DFT results

crystal & symmetry & case & theory & remark & calculated band-gap energy [eV] & measured \\
\hline
As2 Fr4 Zn1 & R-3m & - & optB86b-vdW & - & 0.19 & - \\
Ge1 Si1 Sn1 & C2/m & -2.4% (100) biaxial strain & rev-vdW-DF2 & - & 0.00 & - \\
CdHgZn5S7 & R3m & - & CAM-B3LYP & - & 4.59 & - \\
Ge1 Pt1 Ta1 & P2_1/m & - & DFT-HSE06 & - & 0.00 & - \\
ordered GaP0.5Sb0.5 & Cm & - & DFT-HSE06 & - & 1.07 & - \\
In1 La2 O6 Ti1 & R-3 & - & CAM-B3LYP & - & 5.98 & - \\
ordered Ti0.75Hf0.25Zn & P4/mmm & - & DFT-HSE06 & - & 0.00 & - \\
Al1 Nb1 O4 & Pnc2 & - & DFT-HSE06 & - & 4.77 & - \\
H2 Rb2 S1 & C2/c & - & DD-RSH-CAM & - & 5.64 & - \\
SrSnS3 & Pnma & - & HISS & - & 1.73 & - \\
In3 Ti5 & Cmmm & - & HSE12s & - & 0.00 & - \\
CsRbNa2SeTe & P4mm & - & DFT (LDA) & - & 1.70 & - \\
La3 P2 & C2/m & - & r2SCAN+D3(BJ)-ATM & - & 0.00 & - \\
SrY2O4 & Cmcm & - & HSEsol+SOC & - & 4.60 & SrY2O4 (Pnma): band gap = 6.1 eV (vacuum-ultraviolet reflectance) \\
chalcopyrite NaPN2 & - & - & DFT-HSE06 & - & 6.16 & - \\
ordered Si0.5Ge0.5 & Pmma & under biaxial strain of +4.5% in the (010) plane, other dimensions fixed & AM05 & - & 0.00 & Si0.5Ge0.5 (alloy, amorphous): optical gap = 1.45 eV (film, hydrogenated a-Si,Ge:H, about 50 at.% Ge, glow discharge, Tauc plot) \\
InAl7N5AsP2 & Pm & +2% uniaxial strain along [010] & DFT-PBEsol & - & 0.00 & - \\
LiSbS & C2/m & at 3 GPa & HISS & doubtful & 0.55 & - \\
Ba1 Cd1 Cu1 & P-6m2 & - & LDA (VWN) & - & 0.00 & - \\
Cd1 Li1 Na1 O2 & P3m1 & -1.5% (11-20) biaxial strain & DFT-PBEsol & - & 0.99 & - \\
Fe1 Hf1 In1 Ir1 & F-43m & - & DFT-r2SCAN & - & 0.00 & - \\
Au5 Sr1 Zn1 & I-4m2 & - & DFT-HSE06 & - & 0.00 & - \\
Cd1 Pb2 Se4 Sn1 & R-3m & - & DFT-PBEsol & doubtful: the gap is so narrow that the bands may be crossed or inverted & 0.09 & - \\
r-BN & R3m & at 2 GPa & GFN1-xTB (tight binding) & - & 4.03 & BN (3-layer polytype, R3m) at ambient pressure: optical gap = 5.95 eV (8 K, micro-photoluminescence) \\